Calculated properties

Calculations on Ba4CoCuO6 (C2/m) with PBEsol+DMFT yield a maximum long-time d-shell magnetic moment in the paramagnetic phase of 2.060 Bohr magnetons and a max. instantaneous d moment of 2.253 Bohr magnetons.

Calculations on GaAlB3N5 (R3m) (at 10 GPa) with PET-OMAD-S (machine-learned potential) (remark: without LO-TO splitting) yield a highest Γ-point phonon frequency of 1234 cm-1.

With TM, we obtain for AlSiS (R-3m) (at 4 GPa) a calculated smallest valence-to-conduction band gap at the same k-point of 1.856 eV.

With OFR2, we obtain for In4AsSb3 (Pmm2) a formation energy from the elements of -0.20 eV atom⁻¹.

With DFT-PBEsol, we obtain for the W-Co-Ni compound WCo2Ni (P4/mmm) a calculated energy gap of 0.00 eV.

With DFT-HSE06, we obtain for LiZnAsO4 (I-4) a calculated energy gap of 5.22 eV.

Calculations on Na2HOCl (P2_1/m) with r2SCAN+D4 yield an electron effective mass m* of 0.44 m₀.

Calculations on ZrNi3 (Fmmm) with PET-OMat-S (machine-learned potential) yield a highest Gamma-point phonon wavenumber of the calculated cell of 239.7 cm-1.

Calculations on the Ru-Cd compound RuCd2 (I4/mcm) with PET-OMat-S (machine-learned potential) yield a volume of 19.7 Å³/atom.

With DFT-r2SCAN, we obtain for SnFe3Ge2 (P6/mmm) an electronic density of states near the Fermi level (within about 0.2 eV) of 0.540 states/eV per atom, a DOS spin polarization near EF of -3.07 % and a max. atomic spin moment ms of 2.408 Bohr magnetons.

Calculations on CaPd2PAs (I4mm) with DFT-PBEsol yield a formation energy from the elements of -0.84 eV atom⁻¹.

Calculations on the Rh-Zn-Al compound Rh2ZnAl (P4/mmm) with MACE-MPA-0 (machine-learned potential) yield a formation energy from the elements of -0.79 eV atom⁻¹.

Calculations on the scandium nickel platinum antimonide Sc4NiPt3Sb4 (P-43m) with DFT-HSE06 yield a calculated energy gap of 0.53 eV.

Calculations on the hafnium nickel carbide HfNiC (P-62m) with MS1 yield a volume of 11.0 Å³/atom.

With DFT-r2SCAN, we obtain for the La-Zn-Ga compound LaZnGa (Imm2) a volume of 22.5 Å³/atom.

With DFT-r2SCAN, we obtain for the Ni-Ag compound Ni2Ag3 (R-3m) (on the lattice of Pt2Ag3) an avg. NN distance rNN of 2.803 Å and a ⟨d⟩ from the Ni site to its 12 NNs of 2.806 Å.

With DFT-HSE06, we obtain for the magnesium strontium tungsten oxide Mg2SrWO6 (C2/m) a calculated energy gap of 4.46 eV.

With QSGW, we obtain for rutile SnO2 (-0.75% biaxial strain in the (100) plane) a calculated energy gap of 4.04 eV. As measured, SnO2 (P42/mnm) has a band gap of 3.5 eV (n-type electrode).

Calculations on the strontium bismuth arsenide SrBiAs (Cmcm) with DFT-PBEsol yield a lattice parameter along the a axis of 4.515 Å, a b lattice parameter of 18.01 Å, a length of lattice vector c of 4.355 Å, a ρ_calc of 6.971 g/cm^3 and an avg. NN distance rNN of 2.994 Å.

With HSE03, we obtain for MgSc2Cd (Fm-3m) (on the lattice of MgSc2In) an electronic density of states near the Fermi level (within about 0.2 eV) of 0.785 states/eV per atom and an average Fermi velocity of 3.146 10⁵ m/s.

With CHGNet 0.3.0 (machine-learned potential), we obtain for rhombohedral Al4C3 (R-3m) (-3% uniaxial strain along [1-100]) a volume of 11.5 Å³/atom. In the lab, unstrained Al4C3 (R-3m) shows a volume of 11.42 Å³/atom (diffraction).

With DFT-PBEsol, we obtain for Ag2ZnSnTe4 (I-42m) (remark: without LO-TO splitting) a highest Γ-point phonon frequency of 186 cm-1.

Calculations on CuBiO2 (C2/m) with DFT-HSE06 yield a lattice parameter along the a axis of 11.54 Å, a b lattice parameter of 3.586 Å, a length of lattice vector c of 6.939 Å, a ρ_calc of 7.140 g/cm^3, an avg. NN distance rNN of 1.893 Å and a conventional unit-cell parameter β of 99.45 degrees.

With HISS, we obtain for Cu2Al2S2TeSe (P1) a calculated energy gap of 2.80 eV.